Simulation summary

* RuSrTeO6 (space group P312, no. 149), -1.6% uniaxial deformation along [0001]: GGA-PBEsol lowest optical phonon at the zone centre (negative if imaginary) 130.6 cm⁻¹
* V2TaN3 (space group P4/mmm, no. 123): r2SCAN meta-GGA bulk modulus 287 GPa
* Ni5Ta (space group Cmmm, no. 65): r2SCAN meta-GGA elastic Debye temperature 433.3 K
* Ga3PdSr2 (space group P-6m2, no. 187): GGA-PBEsol volume 24.4 Å³/atom
* CdI2-type vanadium diiodide, -1.5% uniaxial deformation along [1-100]: MACE-MPA-0+D3(BJ) (machine-learned potential) energy relative to the unstrained cell 1.369 meV/atom, uniaxial stress, positive in tension -0.902 GPa
* Ba4Zn4SiGePb2 (space group Imm2): AM05 (remark: doubtful: it includes the strain energy of another functional's geometry) energy of mixing from Ba2Zn2SiPb and Ba2Zn2GePb in the P-6m2 structure -0.094 meV/atom
* Zn4Au2Rh (space group I4/mmm, no. 139): PET-OMat-S (machine-learned potential) volume 16.7 Å³/atom
* SnCuLa3Se7 (space group P6_3, no. 173), -3% uniaxial deformation along [11-20]: r²SCAN+rVV10 volume 26.0 Å³/atom
* NbTa3N4 (space group P-6m2, no. 187): SCAN (remark: doubtful: it includes the strain energy of another functional's geometry) formation energy -1.28 eV/atom
* Sc2AlSi2 (space group P4/mbm): SG4 (remark: doubtful) density of states within about 0.2 eV of the Fermi level 0.329 states/eV per atom
* Sn5S2Se3 (space group R-3m, no. 166): TM computed band gap 0.00 eV
* Mg2V2O7 (space group C2/m), -1% biaxial strain in the (100) plane: HSE06 hybrid DFT computed band gap 4.09 eV
* InScCs2Br6 (space group R-3, no. 148): optPBE-vdW lowest optical phonon at the zone centre (negative if imaginary) 18.11 cm⁻¹
* L12 GaPt3: GGA-PBEsol lowest optical phonon at the zone centre (negative if imaginary) 94.57 cm⁻¹
* Si3GeTe4I4 (space group P1, no. 1), -0.75% isotropic strain within the (010) plane: sX-LDA computed band gap 1.00 eV
* IrVHf2O8 (space group Cmm2, no. 35), at the lattice parameters of Hf2NbIrO8: HSE06 hybrid DFT computed smallest direct gap 1.268 eV
* V3WC4 (space group Pmm2, no. 25): GGA-PBEsol (remark: without LO-TO splitting) highest zone-center phonon frequency 657 cm-1
* Ni5GeSi (space group P4/mmm, no. 123): TM formation energy -0.40 eV/atom
* rock-salt calcium oxide, +2% isotropic strain within the (110) plane: PET-OMat-S+D3(BJ) (machine-learned potential) volume 14.2 Å³/atom; vs experimental value: unstrained CaO (Fm-3m): volume = 13.91 Å³/atom (diffraction)
* SnSr2BaO (space group P4/mmm, no. 123): MS0 formation energy -1.55 eV/atom
* ilmenite NiTiO3 (space group R-3), -0.5% uniaxial strain along [0001]: B3LYP (remark: not the ground state; without LO-TO splitting) highest zone-center phonon frequency 709 cm-1; vs experimental value: unstrained NiTiO3 (R-3): highest zone-centre phonon = 705 cm⁻¹ (powder, Raman spectroscopy)
* CoGe2 (space group P-62m): r²SCAN+rVV10 volume 13.9 Å³/atom
* Ga3InNP2As (space group Pmm2, no. 25), -1.5% isotropic strain within the (001) plane: GGA-PBEsol energy relative to the unstrained cell 3.646 meV/atom, mean in-plane stress, positive in tension -2.051 GPa
* Cd2Hg3STe4 (space group Cm), -1.6% uniaxial strain along [010]: Stillinger-Weber (force field) lowest optical phonon at the zone centre (negative if imaginary) 37.46 cm⁻¹